Calculated properties

- Sn₃Ge₅Si₄ (No. 8): DFT-HSE06 computed width of the largest electronic gap close to EF 0.237 eV, computed energy gap between occupied and unoccupied states 0.237 eV
- LaAgSeTe (No. 14), neutral Se-on-Te antisite defect, 32 atoms per supercell: DFT-PBEsol computed width of the largest electronic gap close to EF 0.574 eV, computed energy gap between occupied and unoccupied states 0.574 eV
- CdZnSe2 (I-42d), neutral Se interstitial, 32-atom cell: M06 computed width of the largest electronic gap close to EF 1.993 eV, computed energy gap between occupied and unoccupied states 1.993 eV; vs measured: undoped CdZnSe2 (alloy, F-43m): band gap 2.1 eV (experimental value quoted from Adachi's 2009 compilation)
- PdF₄ (No. 43), O substitutional on F (1-fold site), doped with 12.5% oxygen: PBE0-1/3 computed width of the largest electronic gap close to EF 3.879 eV, computed energy gap between occupied and unoccupied states 3.879 eV, M_tot per cell 1 μ_B, highest spin moment of any atom 0.867 μ_B